Calculated properties

When TiPtS4 (space group P2/m) is calculated with PBE+D3(BJ), the density is 5.654 g/cm³, the mean distance to the nearest neighbour is 2.406 Å, the lattice constant a is 5.439 Å, the lattice constant b is 3.480 Å, the lattice constant c is 5.763 Å and the β of the conventional cell is 91.83 °. We ran PBE+D3(BJ) on Cd<sub>2</sub>Sb<sub>2</sub>Te<sub>5</sub> (space group #164) (+1.5% [11-20] uniaxial strain) and found that its volume is 29.5 Å³ per atom. When MoWSe<sub>4</sub> (space group #187) is calculated with DFT-LDA, the formation energy is -0.67 eV per atom. In experiments on BN (F-43m), the volume is 5.91 Å³/atom (diffraction). When BN (space group F-43m) is calculated with r2SCAN+D3(BJ)-ATM, the volume is 5.9 Å³ per atom. We ran GGA-PBE on TiC<sub>2</sub>O<sub>6</sub> (space group #5) (remark: doubtful) and found that its mean electron effective mass is 4.05 electron masses. Experiment gives unstrained ZnS (P63mc) a band gap of 3.87 eV. When wurtzite ZnS (space group #186) ((0001) in-plane biaxial strain of -2.4%) is calculated with GW (G₀W₀@LDA), the calculated band gap is 3.45 eV. When YTaO4 (P2/c) is measured, the Young's modulus is 182 GPa (film, nanoindentation). We ran GGA-PBE on YTaO4 (space group Cmmm) and found that its hole mass (harmonic mean over directions) is 2.428 m_e, its shear modulus (Hill average) is 78.52 GPa and its Young's modulus (Hill average) is 204.4 GPa. We ran r²SCAN on PbSi7C8 (space group Pm) and found that its hole mass (harmonic mean over directions) is 0.613 m_e. We ran MACE-MPA-0 (machine-learned potential) on AlB2-type VB2 (space group P6/mmm) (-2% biaxial strain in the (0001) plane) (remark: without LO-TO splitting) and found that its highest zone-center phonon frequency is 963 cm⁻¹. When KScTi<sub>2</sub>O<sub>6</sub> (space group #225) is calculated with MACE-MPA-0 (machine-learned potential), the shear modulus (Hill average) is 98.96 GPa, the Young's modulus (Hill average) is 251.3 GPa, the elastic constant C11 is 348.8 GPa, the elastic constant C12 is 98.63 GPa, the elastic constant C44 is 84.56 GPa and the Poisson's ratio (Hill average) is 0.270. When a sheet of As<sub>3</sub>In<sub>2</sub>GaSe<sub>6</sub>Te<sub>3</sub> (with the lattice vectors of Sb<sub>3</sub>In<sub>2</sub>GaSe<sub>6</sub>Te<sub>3</sub>) is calculated with GGA-PBEsol, the mean distance to the nearest neighbour is 2.705 Å, the height between the outermost atoms is 6.204 Å and the mean distance from the As site to its 6 nearest neighbours is 2.808 Å. When Pt4Pd (space group C2/m) (-0.5% biaxial strain in the (001) plane) is calculated with EAM (force field), the energy relative to the unstrained cell is 0.669 meV/atom and the mean in-plane stress, positive in tension is -1.415 GPa. When MnFePtNi<sub>9</sub> (space group #38) ((001) in-plane biaxial strain of +1.2%) is calculated with GGA-PBEsol, the lattice constant a is 3.568 Å, the lattice constant b is 5.067 Å, the lattice constant c is 14.90 Å, the density is 10.28 g/cm³, the mean distance to the nearest neighbour is 2.446 Å and the shortest distance from Pt to its first shell of neighbours is 2.521 Å. Experiment gives Al0.75Ga0.25N (alloy, wurtzite, P63mc) a band gap of 5.25 eV (film, 300 K, deep-UV photoluminescence). When GaAl<sub>3</sub>N<sub>4</sub> (space group #8) ((001) in-plane biaxial strain of -1%) is calculated with r²SCAN, the calculated smallest direct gap is 4.178 eV. We ran Stillinger-Weber (force field) on HgZn3S3Se (space group P3m1) and found that its lowest optical phonon at the zone centre (negative if imaginary) is 45.31 cm⁻¹. We ran GGA-PBEsol on Ac<sub>2</sub>ZnSn (space group #225) ((001) biaxial strain, ε<sub>∥</sub> = +1%, ε<sub>⊥</sub> = 0) (remark: without LO-TO splitting) and found that its highest zone-center phonon frequency is 110 cm⁻¹. When MnCo (space group #166) (+1% [11-20] uniaxial strain) is calculated with GGA-PBE (remark: doubtful), the net magnetic moment is 0.36 μB per atom. We ran GGA-PBEsol on Sn<sub>2</sub>PbSi (space group #160) (-2% [0001] uniaxial strain) and found that its density of states within about 0.2 eV of the Fermi level is 0.125 states/eV per atom, its energy relative to the unstrained cell is 2.915 meV/atom and its uniaxial stress, positive in tension is -1.411 GPa. We ran GGA-PBEsol on Si2GeO6 (space group C222) (+1.2% biaxial strain in the (100) plane) and found that its longest distance from O to its first shell of neighbours is 1.753 Å and its strain normal to the (100) plane is -1.191 %. We ran GGA-PBE on MgZnO<sub>2</sub> (space group #156) ((10-10) in-plane biaxial strain of -1%) and found that its volume is 12.2 Å³ per atom. When In2Al4AsPSb4 (space group P3m1) (+3.38% shear strain between [1-100] and [11-20]) is calculated with RPBE (remark: doubtful: it includes the strain energy of another functional's geometry), the energy relative to the unstrained cell is 2.639 meV/atom. When Y<sub>3</sub>Co<sub>2</sub>Sn<sub>5</sub>Ge<sub>2</sub> (space group #65) is calculated with GGA-PBE, the formation energy is -0.49 eV per atom. When TiCo6Ge6 (space group P6/mmm) (-3% biaxial strain in the (0001) plane) is calculated with GGA-PBEsol, the density of states within about 0.4 eV of the Fermi level is 0.775 states/eV per atom and the mean in-plane stress, positive in tension is -12.90 GPa. Measurements on unstrained Ni3Fe (Pm-3m) find a volume of 11.14 Å³/atom (diffraction). We ran EAM (force field) on Ni<sub>3</sub>Fe (space group #166) ((0001) in-plane biaxial strain of +1.5%) and found that its volume is 11.0 Å³ per atom. We ran r2SCAN+D3(BJ) on Al6P2As3Sb (space group Cm) and found that its calculated band gap is 1.15 eV. We ran DFT-LDA on Pb<sub>2</sub>HfZrO<sub>6</sub> (space group #123) (under an applied pressure of 16 GPa) (remark: without LO-TO splitting) and found that its highest zone-center phonon frequency is 891 cm⁻¹. When Ag2LiScCl6 (space group Fm-3m) is calculated with DFT-LDA, the hole mass (harmonic mean over directions) is 1.182 m_e. We ran DFT-LDA on Cr2CO (space group R-3m) (on the lattice of V2CO) and found that its net magnetic moment is 0.48 μB per atom. When fluorite-type PtGa<sub>2</sub> (space group #225) is calculated with GGA-PBE, the density of states within about 0.2 eV of the Fermi level is 0.417 states/eV per atom and the mean Fermi velocity is 9.905 10⁵ m/s. When rock salt HfC (space group #225) ((001) in-plane biaxial strain of -0.5%) is calculated with GGA-PBEsol, the density of states within about 0.2 eV of the Fermi level is 0.144 states/eV per atom, the energy relative to the unstrained cell is 1.209 meV/atom and the mean in-plane stress, positive in tension is -3.160 GPa. We ran PBE+U on BaB<sub>2</sub>CrO<sub>6</sub> (space group #148) and found that its volume is 12.4 Å³ per atom. We ran MACE-MPA-0 (machine-learned potential) on CuZnO<sub>2</sub> (space group #115) (remark: without LO-TO splitting) and found that its highest zone-center phonon frequency is 460 cm⁻¹.